- AlN (aluminium nitride) (F4̄3m, cubic): DFT-LDA mean atomic volume 10 Å3/atom [experiment: AlN (P63mc): volume 10.43 Å³/atom (diffraction)]
- Sn₂Ni₂ScLa (P3̄m1, trigonal), under 2 GPa: HISS mean atomic volume 20 Å3/atom